Relaxed structures from a DFT study of Br on O's site in PbZrO3 (Pbam)

They can include metastable forms and reference structures, such as a clean host or a free molecule. Learned potentials proposed many of the starting structures, and made any amorphous part.

A periodic cell (48 O, 16 Pb and 16 Zr atoms), relaxed in DD-RSH-CAM with forces of up to 0.15 eV/Å left:
80
Lattice="-5.9157 0 8.2202 5.9157 0 8.2202 0 11.8259 0" pbc="T T T"
Zr 1.43 4.529 2.047
O 0.218 2.808 2.07
O -0.006 5.916 2.082
Zr -1.43 7.317 2.054
O -0.222 9.03 2.059
O 0.007 0.007 2.405
Pb 1.095 1.558 3.933
Pb -1.822 4.148 3.949
Pb 1.818 7.709 3.988
Pb -1.085 10.297 3.957
O -1.296 1.76 4.121
O 1.699 4.364 4.126
O -1.709 7.469 4.127
O 1.298 10.073 4.124
O -0.007 11.824 5.95
O -2.96 0.004 6.12
O 2.948 0.013 6.137
Zr -1.531 1.397 6.149
Zr 1.391 4.483 6.13
Zr -1.403 7.364 6.13
Zr 4.39 1.384 6.157
O -2.75 3.1 6.237
O 3.187 3.118 6.199
O -3.19 8.717 6.2
O 2.741 8.73 6.222
Zr -4.394 10.446 6.151
Zr 1.526 10.441 6.157
O 0.18 2.861 6.287
O -0.012 5.912 6.259
O -0.184 8.97 6.278
O -2.965 5.914 6.477
O 2.954 5.915 6.478
Pb -1.848 4.362 7.993
Pb 4.073 4.374 7.971
Pb -4.084 7.475 7.975
Pb 1.858 7.476 8.012
Pb -4.769 1.825 8.139
Pb 1.147 1.813 8.148
Pb 4.772 10.014 8.149
O -1.234 1.482 8.228
O 4.677 1.504 8.228
O -4.26 4.209 8.238
O 1.665 4.213 8.233
O -1.68 7.628 8.235
O 4.238 7.613 8.243
Pb -1.15 10.023 8.161
O -4.672 10.336 8.229
O 1.223 10.35 8.23
Zr -1.557 1.442 10.235
Zr 4.366 1.441 10.235
O -2.967 5.926 10.209
O 2.964 5.905 10.227
Zr -4.362 10.396 10.236
Zr 1.559 10.4 10.24
O 0.228 2.797 10.284
Zr 1.426 4.532 10.254
O 0.003 5.927 10.267
Zr -1.44 7.303 10.262
O 2.749 8.763 10.347
O -0.245 9.044 10.269
O 2.959 0.004 10.384
O -2.774 3.057 10.358
O 3.145 3.054 10.359
O -3.15 8.779 10.374
O -2.947 11.821 10.388
O -0.002 0.005 10.616
Pb 1.108 1.57 12.143
Pb -1.118 10.282 12.109
Pb -1.828 4.111 12.233
Pb 1.819 7.704 12.226
O -1.296 1.752 12.344
O 1.699 4.355 12.337
O -1.698 7.472 12.341
O 1.292 10.077 12.338
O -0.004 0 14.226
Zr 1.401 4.48 14.341
Zr -1.409 7.36 14.342
O 0.178 2.869 14.507
O -0.012 5.91 14.485
O -0.172 8.952 14.524
